revPBE run on HfN (space group P63/mmc, hexagonal), +3.6% axial strain along [0001] at fixed cross-section finished: calculated energy gap = 0.00 eV; vs measured: unstrained HfN (Fm-3m): band gap = 0 eV (a metal, no gap)